Task: estimate the HSE06 result for tetragonal Ru2RhAl3 [P4/mmm, tetragonal] (remark: doubtful: it includes the strain energy of another functional's geometry).
Answer: formation energy -1.06 eV atom⁻¹

Q: What does TM give for tetragonal MgZn2HgS4 [I-4, tetragonal] (remark: doubtful: it includes the strain energy of another functional's geometry)?
A: The formation energy is -0.78 eV atom⁻¹.

Task: estimate the PBEsol result for cubic MgZrPdCd [F-43m, cubic].
Answer: formation energy -0.41 eV atom⁻¹

Q: What does PBEsol give for AgAuCu3In [P3m1]?
A: The formation energy is -0.01 eV atom⁻¹.

Task: estimate the TM result for monoclinic Cu4AgSn [C2, monoclinic] (remark: doubtful: it includes the strain energy of another functional's geometry).
Answer: formation energy 0.01 eV atom⁻¹

Q: What does r2SCAN give for rhombohedral Ge4SO7 [R3, rhombohedral]?
A: The formation energy is -1.22 eV atom⁻¹.

Task: estimate the PET-OMat-S (machine-learned potential) result for Ti2Co3Ni2Al3 [P4mm].
Answer: formation energy -0.53 eV atom⁻¹

Q: What does PET-OMat-S (machine-learned potential) give for tetragonal TiFe2CoNi [P4mm, tetragonal]?
A: The formation energy is -0.05 eV atom⁻¹.

Task: estimate the r2SCAN result for HfTiZr2O2 [P1].
Answer: formation energy -1.88 eV atom⁻¹

Task: estimate the PBEsol result for tetragonal MgZrCoRh [P-42m, tetragonal].
Answer: formation energy -0.43 eV atom⁻¹

Q: What does r2SCAN give for tetragonal CoNiGa2 [P4mm, tetragonal] (remark: doubtful: the cells may be in different spin or electronic states, so their differences needn't come from the stated change)?
A: The formation energy is -0.26 eV atom⁻¹.

Task: estimate the TM result for rhombohedral SnZnHf2O6 [R3, rhombohedral] (remark: doubtful: it includes the strain energy of another functional's geometry).
Answer: formation energy -2.57 eV atom⁻¹

Task: estimate the HSE06 result for tetragonal LaAuAg [I4mm, tetragonal] (remark: doubtful: it includes the strain energy of another functional's geometry).
Answer: formation energy -0.52 eV atom⁻¹

Task: estimate the PBEsol result for tetragonal BaCeFe2O6 [P4/mmm, tetragonal] (remark: doubtful).
Answer: formation energy -2.28 eV atom⁻¹

Q: What does SevenNet-0 (machine-learned potential) give for trigonal AlSnO3 [P-31m, trigonal]?
A: The formation energy is -2.17 eV atom⁻¹.

Task: estimate the PBEsol result for tetragonal Li2ZnGeTe4 [I-42m, tetragonal].
Answer: formation energy -0.44 eV atom⁻¹

Q: What does PBEsol give for ZnCd2HgS4 [I-42m]?
A: The formation energy is -0.55 eV atom⁻¹.

Experimentally, AlSb (zincblende, F-43m) has a formation enthalpy of -50.2 kJ/mol, or -0.26 eV/atom (300 K).
Task: estimate the r2SCAN result for orthorhombic AlSb [Cmcm, orthorhombic] (remark: doubtful: it relaxed to a cell whose proportions differ from the given one's by over 8%).
Answer: formation energy 0.00 eV atom⁻¹

Task: estimate the r2SCAN result for tetragonal YIr2P2 [P4/nmm, tetragonal].
Answer: formation energy -1.11 eV atom⁻¹

Task: estimate the LDA result for AgAlSe2 [Amm2] (remark: doubtful: it includes the strain energy of another functional's geometry).
Answer: formation energy -0.42 eV atom⁻¹

Q: What does r2SCAN give for orthorhombic FeCo3Pd [Imm2, orthorhombic] (remark: doubtful: it includes the strain energy of another functional's geometry)?
A: The formation energy is 0.02 eV atom⁻¹.

Q: What does MS0 give for monoclinic Ta6FeC3S6 [C2/m, monoclinic] (remark: doubtful: it includes the strain energy of another functional's geometry)?
A: The formation energy is -0.81 eV atom⁻¹.

Experimentally, MgSiO3 (Pbca) has a formation enthalpy of -1546 kJ/mol, or -3.204 eV/atom (298.15 K, critical evaluation of calorimetric and phase-equilibrium data).
Q: What does PBEsol give for MgSiO3 post-perovskite [Cmcm]?
A: The formation energy is -2.74 eV atom⁻¹.

Q: What does PBEsol give for Rh2AgGe [Fm-3m]?
A: The formation energy is -0.18 eV atom⁻¹.